Calculated properties

An isolated sheet of Ga1 In1 Se1 Te1 (space group P3m1) (1L) was studied in LDA (remark: doubtful), where its ionization energy equals 6.06 eV.
Within LDA, Al3 As4 Ga1(11-20) surface (space group R3m) (10.0 Å thick) is found to have an ionization energy of 5.40 eV.
Within rev-vdW-DF2, an isolated sheet of Bi3 Sb1 Te6 (space group Pm) (1L) is found to have an ionization energy of 5.46 eV.
wurtzite magnesium selenide(10-10) surface (space group P63mc) (18.3 Å thick) was studied in RPBE+D3, where its ionization energy equals 6.25 eV.
An isolated sheet of B1 N1 O2 (space group Pmm2) (1L) was studied in LDA (remark: doubtful), where its ionization energy equals 7.77 eV.
A neutral tellurium vacancy (3-fold site) in a sheet of antimony telluride (Sb2Te3) (biaxial strain ε_∥ = -2%, cell size 45 atoms) was studied in GGA-PBE, where its ionization energy equals 4.58 eV.
O6 Sn1 Sr2 Zr1(100) surface (space group P4/mbm) (5.8 Å thick) was studied in rev-vdW-DF2, where its ionization energy equals 5.68 eV.
In the lab, SiO2 (amorphous) shows an ionisation energy of 9.4 eV. The (001) surface plane of stishovite (silica) (4.0 Å thick) was studied in GGA-PBEsol, where its ionization energy equals 6.95 eV.
As4 Ga3 In2 P1(100) surface (space group I-4m2) (6.1 Å thick) was studied in GGA-PBEsol, where its ionization energy equals 4.92 eV.
Experimentally, GaSe (P-6m2) has an ionisation energy of 5.4 eV (ultraviolet photoemission in ultrahigh vacuum). Within HSE06@PBE, an isolated sheet of gallium selenide (GaSe) (space group P-6m2) (3-layer slab) is found to have an ionization energy of 5.67 eV.
Within HSE06@PBE, Hg2 Mg1 S2 Se1(11-20) surface (space group P3m1) (6.4 Å thick) is found to have an ionization energy of 6.38 eV.
In the lab, MgO (Fm-3m) shows an ionisation energy of 6.7 eV (MIES). Within LDA, rock-salt magnesium oxide(110) surface (4.5 Å thick) is found to have an ionization energy of 4.36 eV.
Within r²SCAN, 2H-silicon carbide(10-10) surface (8.0-Å-thick slab passivated with hydrogen) is found to have an ionization energy of 5.17 eV.
In the lab, PbS (Fm-3m) shows an ionisation energy of 5 eV (photoemission threshold). Within HSE06@PBE, the (001) surface plane of galena (lead sulfide) (11.8 Å thick) is found to have an ionization energy of 4.85 eV.
Within vdW-DF-C09, an isolated sheet of Bi2 S6 Sb1 Y1 (space group Cm) (1L) (remark: doubtful) is found to have an ionization energy of 5.96 eV.
Within r2SCAN+D3(BJ), an isolated sheet of In4 S1 Se3 (space group Cm) (1L) (remark: doubtful) is found to have an ionization energy of 6.29 eV.
A sheet of Bi6TeS5Se3 was studied in HSE06, where its ionization energy equals 6.49 eV.
The (110) surface plane of cadmium oxide (CdO) (space group F-43m) (14.2 Å thick) was studied in HSE06, where its ionization energy equals 6.55 eV.
Within PW91, the (100) surface of BiSbSe3 (space group Pnma) (11.6 Å film) is found to have an ionization energy of 5.38 eV.
Within HSEsol, In1 N4 Sc2 Y1(100) surface (space group I-4m2) (11.6 Å thick) is found to have an ionization energy of 4.26 eV.
Within GGA-PBEsol, C2 Pb1 Si1(11-20) surface (space group R3m) (6.8 Å thick) is found to have an ionization energy of 3.79 eV.
Within GGA-PBE, the (11-20) surface of MgZn3S2Te2 (space group P3m1) (8.3 Å film) is found to have an ionization energy of 5.47 eV.
Within GGA-PBE, the (100) surface of CdZn2O3 (space group C2) (10.2 Å film) is found to have an ionization energy of 5.63 eV.
Within GGA-PBEsol, the (11-20) surface of ScCuS2 (space group P3m1) (9.3 Å film) is found to have an ionization energy of 4.91 eV.